HfSnSe2Te2, nanosheet, uniaxially strained in-plane by +4%, normal to a shortest lattice vector | PBE | calculated Eg 0.00 eV
trigonal CaHfS3 (calcium hafnium sulfide) (P3m1) | r2SCAN | calculated Eg 1.37 eV
rock-salt strontium selenide (Fm-3m) | revPBE | calculated Eg 2.41 eV [experiment: band gap = 3.81 eV (NaCl type, single crystal, 2 K, indirect, X conduction band to Gamma valence band)]
Mg2CdZnTe4 (Pm) | r2SCAN | calculated Eg 2.03 eV
monoclinic CaHfNi4Si4 (C2/m), uniaxial strain ε = +1% along [100] | PBE | calculated Eg 0.00 eV
monoclinic In4PO4I (C2/m), uniaxial strain ε = +3% along [100] | PBEsol | calculated Eg 0.00 eV
cubic HLuO2 (Pa-3), in the HInO2 lattice | LAK | calculated Eg 5.78 eV
YGaAl2O6 (R32), R32 order with 0% unlike pairs | LDA | calculated Eg 3.67 eV
ZrSSe, sheet | HSE06@PBE | calculated Eg 1.52 eV
HfSSe (C2/m), at 4.5 GPa | HSE06 (remark: doubtful: the step to a band edge, which was taken from another method's bands, may not hold here) | calculated Eg 0.46 eV
monoclinic Ga2Al2SiO8 (Cm), +1.5% equibiaxial strain in (001) | HSE06@PBE | calculated Eg 5.11 eV
rhombohedral VCl3 (vanadium(III) chloride) (R-3), (0001) biaxial strain, ε∥ = +1.5%, ε⊥ = 0 | LDA (remark: not the ground state) | calculated Eg 0.00 eV [experiment: VCl3 (R-3): band gap = 2.08 eV (film, 1 layer, 4.3 K, scanning tunnelling spectroscopy)]